DFT results

BaMg3(110) surface (Fm-3m), 22.0 Å film
functional: vdW-DF-cx
remark: doubtful: it includes the strain energy of another functional's geometry
γ_surf: 0.80 J/m^2

ε-Fe3C, neutral Fe vacancy, 24-atom cell
functional: r2SCAN
average outward displacement of the defect's nearest neighbors: -0.036 angstrom
maximum atomic displacement in the host lattice: 0.129 angstrom

ZnCd4SeS4 (P1)
functional: Stillinger-Weber (force field)
atomic volume: 24.4 A^3/atom

Nb3Au2 (I4/mmm), Cu-on-Au substitution, 1 in 10
functional: SevenNet-0 (machine-learned potential)
substitution energy: 0.33 eV

RuIr2Co (I-4m2), Mn-on-Ir substitution (site 1 of 2), 1 in 16
functional: PBEsol
remark: doubtful
density of states N(E) averaged over approximately EF ± 0.4 eV: 1.229 states/eV per atom
spin polarization ratio near the Fermi energy: 0.38 %
total spin moment per cell: 1.488 μB
highest spin magnetic moment among all atomic sites: 1.901 μB

CuC2N3 (Cmcm), Se substituting for N (next to 1 C), 1 in 24
functional: HSE06+D3(BJ)
calculated maximum bandgap in the neighbourhood of the Fermi energy: 1.825 eV
calculated energy gap between occupied and unoccupied states: 1.825 eV
total spin moment per cell: 1 μB
highest spin magnetic moment among all atomic sites: 0.247 μB

Sn2GeTe3Se (Cm)
functional: r2SCAN
bulk modulus B: 36 GPa

LaMnO3 (Pnma)
functional: PBE0-1/3
remark: doubtful
calculated maximum bandgap in the neighbourhood of the Fermi energy: 1.322 eV
expt.: band gap = 1.3 eV (orthorhombic perovskite)

MnCo6P4 (P-6m2), Ni-on-Co substitution (11-fold site), 16.7% Ni
functional: PBEsol+DMFT
maximum PM-phase persistent d-shell moment: 3.432 μB
largest equal-time local magnetic moment of any d shell: 3.601 μB

hexagonal LiIO3(10-10) surface, 4.7 Å film
functional: SCAN
calculated smallest direct gap: 4.966 eV

Ba2GeBi5 (I4mm), neutral Bi vacancy (5-fold site), 32-atom cell
functional: HSE06
density of states N(E) averaged over approximately EF ± 0.4 eV: 0.390 states/eV per atom

Y2C3N6 (C2/m), Ge-on-C substitution (site 1 of 2), 1 in 9
functional: SCAN+rVV10
remark: doubtful: it includes the strain energy of another functional's geometry
substitution energy: 3.08 eV

GdRu4Sn6 (I-42m), Sb-on-Sn substitution (site 1 of 2), 16.7% Sb
functional: HSE06
spin polarization ratio near the Fermi energy: -7.56 %
total spin moment per cell: 7 μB
highest spin magnetic moment among all atomic sites: 7.120 μB

Mg2NiAg(110) surface (P4/mmm), 19.5 Å film
functional: HSE06
work function Φ: 3.95 eV

Al (I4/mmm), Ru substitutional, 1.56% Ru
functional: TM
density of states N(E) averaged over approximately EF ± 0.4 eV: 0.378 states/eV per atom

H2HgNBr (Pmma)
functional: rev-vdW-DF2
directional harmonic mean hole mass ⟨1/mh*⟩⁻¹: 0.753 mₑ
Hill-averaged shear modulus GH: 9.67 GPa
aggregate Young's modulus Y (VRH): 26.30 GPa
ω_max(Γ) of the simulation cell: 3258 cm^-1
Poisson's ratio νH in the Hill approximation: 0.360
polycrystalline longitudinal sound velocity: 2.736 km/s